| crystal | symmetry | system | theory | computed smallest direct gap [eV] | measured |
|---|---|---|---|---|---|
| alpha-cristobalite SiO2 | P41212 | (100) surface, 7.4 Å film | HSE06@PBE | 7.518 | bulk SiO2 (P42/mnm): optical gap = 8.75 eV (single crystal, 290 K, optical absorption threshold) |
| BiInSe3 | R3m | 2D sheet, 1-layer-thick film | DFT (LDA) | 1.382 | - |